Mg7In8ReF40 (P-1) by hybrid DFT (HSE06) => computed band gap Eg 0.0 eV
Al4Y3 (Immm) by DFT (PBEsol) => shear modulus 47 GPa, elastic modulus 115 GPa
PdBaS2 (Cmcm) by DFT (r2SCAN) => calculated density 4.95 g cm⁻³, decomposition energy (negative if stable) 6 meV/atom, atomisation energy per atom 4.44 eV/atom
Zn2Zr4N (Fd-3m) by DFT (r2SCAN) => shear modulus 56 GPa, elastic modulus 147 GPa
SrZnS2O6 (P21/c) by DFT (r2SCAN) => shear modulus 13 GPa, elastic modulus 33 GPa
MgTaRh2 (P4/mmm), (110) surface by DFT (r2SCAN) => γ_surf 1.6 J m⁻²
HgNaAsO4 (Cmcm), (010)-oriented surface by DFT (r2SCAN) => valence band maximum below the vacuum level 7.2 eV
Co3In2O8 (C2/m) by DFT (PBEsol) => calculated density 6.59 g cm⁻³, decomposition energy (negative if stable) 18 meV/atom, D(EF) 0.34 per eV per atom
sodium triniobate (Pmmn) by hybrid DFT (HSE06) => computed band gap Eg 4.1 eV
LiSb3O4I2 (Amm2) by r2SCAN+rVV10 => bulk modulus 52 GPa
ScTe2 (Immm), (010)-oriented surface by r2SCAN+rVV10 (remark: perhaps lowered by a distortion) => γ_surf 0.5 J m⁻²
Pt8Sb (I4/mmm), (301)-oriented surface by RPBE => H adsorption energy (RPBE) -0.36 eV, E_ads of OH (RPBE) 0.92 eV, DFT-RPBE adsorption energy of atomic hydrogen minus that of OH -1.28 eV
LiNi2F5 (Cmcm) by DFT (r2SCAN) => bulk modulus 74 GPa
Ga4CdP4S (R3m) by HSE06 with spin-orbit coupling => Rashba-like share of the spin pattern at the bottom of the conduction band (HSE06 hybrid functional) 0.00 %, valley splitting Δv of the valence band edge at the HSE06 level 0.000 meV, Eg^dir − Eg (HSE06+SOC) 0.00 eV
Zn2FeU (P21/m) by DFT (r2SCAN) => largest local moment 1.06 μB, saturation magnetisation μ_0M_s 0.00 T, absolute DOS spin polarization at EF 0.00 %
Ga4Co2Tc (R-3m) by DFT (r2SCAN) => formation energy from the elements -0.1 eV/atom
Nb5Ge3 (I4/mcm) by DFT (r2SCAN) => calculated density 8.50 g cm⁻³, decomposition energy (negative if stable) 13 meV/atom, atomisation energy per atom 6.02 eV/atom, D(EF) 0.45 per eV per atom [lab value: density 8.55 g/cm³ (W5Si3 type, X-ray density)]
VCsN2 (Fd-3m) by DFT (r2SCAN) => formation energy from the elements -1.0 eV/atom
moganite (SiO2) (C2/c), (110) surface by DFT (r2SCAN) => depth of the conduction band minimum below the vacuum level in semilocal DFT 1.66 eV, ionisation energy I at the semilocal level 8.26 eV [lab value: SiO2 (amorphous): electron affinity 0.9 eV (298 K), ionisation energy 9.4 eV]
Na5Hf2F13 (C2/m) by DD-RSH-CAM with spin-orbit coupling => computed band gap Eg 13.5 eV
CaAgF4 (I4/mcm) by a search for hops corrected in HSE06 (with a learned potential, which alone relaxed some or all structures) (remark: here with no correction for the supercell's size) => HSE06 hybrid-functional 3D percolation barrier for fluorine vacancy hopping 0.878 eV
Cu2YTe3 (C2/m) by r2SCAN+rVV10 => bulk modulus 38 GPa
Au2Er (I4/mmm) by DFT (r2SCAN) => bulk modulus 116 GPa
Bi2O6S (C2/c) by hybrid DFT (HSE06) => formation energy from the elements -1.3 eV/atom
PtGe2Si21O48 (C2), no spin by DFT (r2SCAN) => atomic volume 13 Å^3/atom
MgPr2Ge2 (P4/mbm) by DFT (r2SCAN) => atomic volume 25 Å^3/atom [lab value: volume 24.42 Å³/atom (diffraction)]
Hf2MgN (Cmcm) by DFT (r2SCAN) => calculated density 9.79 g cm⁻³, decomposition energy (negative if stable) 112 meV/atom, atomisation energy per atom 5.71 eV/atom, D(EF) 0.47 per eV per atom
Sn7Cu4S16 (R-3m) by r2SCAN+rVV10 => formation energy from the elements -0.5 eV/atom
GdB2O4F (P21/c) by r2SCAN+U ΔSCF, scaled to measurement => est. first 4f-to-5d transition energy of Ce(III) in absorption 3.70 eV
Mg8Au6Zn (R-3), neutral Mg vacancy, Mg-rich by DFT (r2SCAN) => E_form 1.7 eV
Ga2Te2S (Imm2), (110)-oriented surface by the study of adsorption in HSE06+D4 (starting from r2SCAN+rVV10's structures) => energy of adsorption of oxygen from D4-corrected HSE06 1.51 eV, energy of adsorption of sulfur from D4-corrected HSE06 0.05 eV, oxygen adsorption energy minus sulfur adsorption energy using HSE06 with the D4 dispersion correction 1.456 eV
GaCd2CuTe4 (I-42m) by hybrid DFT (HSE06) => computed smallest direct band-gap energy Eg,dir 1.34 eV